Calculated properties

crystal; symmetry; system; method; remark; result; measured
TaNb2W2Mo; No. 38; -; r²SCAN+SOC; -; ΔH_f -0.08 eV atom⁻¹; -
ZrPt2; No. 139; -; LDA (VWN); -; "electronic DOS in a window of about ±0.2 eV centered on the Fermi energy 0.589 states/eV per atom; ⟨v_F⟩ 3.657 10⁵ m/s"; -
TlHSe; No. 2; -; LDA; doubtful: it relaxed to a cell whose proportions differ from the given one's by over 8%; compression modulus 17 GPa; -
YScCu; No. 129; -; PBEsol; without LO-TO splitting; ω_max(Γ) 256 cm-1; -
In2GaN3; No. 164; -; PBEsol; -; "lattice parameter along the a axis 3.189 Å; lattice parameter c 7.842 Å; crystallographic density D_x 8.206 g cm⁻³; mean distance to the closest neighbouring atom 2.234 Å; shortest N–neighbor distance in the first coordination shell 2.176 Å; maximum first-shell N–neighbour separation r_max 2.310 Å"; -
hcp Au; P63/mmc; -; r²SCAN+SOC; -; electronic DOS in a window of about ±0.4 eV centered on the Fermi energy 0.322 states/eV per atom; -
Hf3Zn2In; No. 123; -; PET-OMat-S (machine-learned potential); -; compression modulus 102 GPa; -
TiRhAs; No. 216; -; LDA; -; electron effective mass 0.58 m0; -
ordered SrPdAuSi1.5Ge0.5; No. 5; -; r²SCAN+SOC; -; ΔH_f -0.65 eV atom⁻¹; -
HfMoS3Te; No. 156; -; r2SCAN; doubtful: it includes the strain energy of another functional's geometry; ΔH_f -1.08 eV atom⁻¹; -
VMnIrPt; No. 47; -; PBEsol; doubtful; "isotropic Poisson ratio (VRH) 0.226; isotropic aggregate V_P 5.628 km/s; polycrystalline transverse sound velocity 3.351 km/s; elastic Debye temperature θ_D 466.7 K"; -
GaAl3P3Sb; Cm; -; HISS; -; "isotropic aggregate V_P 6.571 km/s; polycrystalline transverse sound velocity 3.773 km/s; elastic Debye temperature θ_D 443.8 K"; -
orthorhombic Bi2SiO5; No. 36; (100) biaxial strain, ε = -1%; HISS; -; calculated energy band gap 4.73 eV; -
VNb6In; Pm-3; -; r2SCAN; -; "crystallographic density D_x 8.381 g cm⁻³; mean distance to the closest neighbouring atom 2.619 Å; lattice parameter along the a axis 5.233 Å; mean distance between the vanadium site and the 12 closest atoms 2.903 Å"; -
Au3SiF7; No. 8; -; PBEsol; -; ΔH_f -1.59 eV atom⁻¹; -
Mn4SSeTe2; R3m; -; PET-OMat-S (machine-learned potential); -; "G_Hill 10.92 GPa; aggregate Young's modulus Y (VRH) 29.72 GPa; single-crystal elastic constant C11 50.75 GPa; single-crystal elastic constant C12 25.19 GPa; single-crystal elastic constant C13 25.84 GPa; single-crystal elastic constant C33 65.98 GPa"; -
Fe3MoAl2; P3m1; -; RPA@PBEsol; doubtful: it includes the strain energy of another functional's geometry; ΔH_f -0.10 eV atom⁻¹; -
LaCo2BSi; No. 107; -; SOGGA; -; electronic DOS in a window of about ±0.4 eV centered on the Fermi energy 0.541 states/eV per atom; -
Sr2Bi2O7; No. 74; [001] axis strained uniaxially by -1.6%; optB88-vdW; doubtful: the gap is so narrow that the bands may be crossed or inverted; calculated energy band gap 0.12 eV; -
Cu3Au-type MnPt3; -; (111) biaxial strain, ε = +1%; PBEsol+SOC; -; "electronic DOS in a window of about ±0.2 eV centered on the Fermi energy 0.868 states/eV per atom; maximum site-projected spin moment 3.726 μ_B; max. abs. orbital moment on a single atom 0.014 μ_B"; unstrained MnPt3 (Pm-3m): ordered moment = 3.6 μB (for Mn, 77 K, neutron diffraction with magnetization)
In4AlGaAs4Sb2; No. 1; -; PBEsol; doubtful: it relaxed to a cell whose proportions differ from the given one's by over 8%; ΔH_f -0.18 eV atom⁻¹; -
Hf2PtS5Se; No. 156; [1-100] axis strained uniaxially by -1%; rVV10; -; lowest zone-centre optic mode frequency (negative when imaginary) 21.15 cm-1; -
PbSiO4; I-4; -; MACE-MPA-0 (machine-learned potential); -; ΔH_f -1.81 eV atom⁻¹; -
Zr5V; No. 12; -; HSE06; -; ΔH_f 0.16 eV atom⁻¹; -
ordered Sc0.5In0.5N; No. 115; -; PBEsol; -; compression modulus 141 GPa; -
YCo2Ge2; No. 139; -; HSE06; -; lowest zone-centre optic mode frequency (negative when imaginary) 146.3 cm-1; -
2H-NbSe2; -; (0001) biaxial strain, ε = +1.5%; HSE06+D3(BJ); -; "electronic DOS in a window of about ±0.2 eV centered on the Fermi energy 0.764 states/eV per atom; strain energy 6.533 meV/atom; average in-plane stress (σ_xx + σ_yy)/2 (tensile > 0) 3.181 GPa"; -
Ni2AuAl; No. 123; -; OFR2; doubtful: the average over energy may be far from the value at the Fermi level itself, and can even change the other way; electronic DOS in a window of about ±0.2 eV centered on the Fermi energy 0.401 states/eV per atom; -
YCdCu; No. 107; -; PBEsol; -; elastic Debye temperature θ_D 239.8 K; -
wurtzite MgTe; P63mc; at 3 GPa; r2SCAN; -; average volume per atom 31.5 Å^3/atom; MgTe (P63mc) at ambient pressure: volume = 32.42 Å³/atom (diffraction)
ordered Mg0.5Hg0.5F2; No. 123; -; r2SCAN; doubtful; hole effective mass m_h* harmonically averaged over directions 2.524 m0; -
Ta2W2Ti; No. 107; -; HSE12s; -; electronic DOS in a window of about ±0.2 eV centered on the Fermi energy 1.083 states/eV per atom; -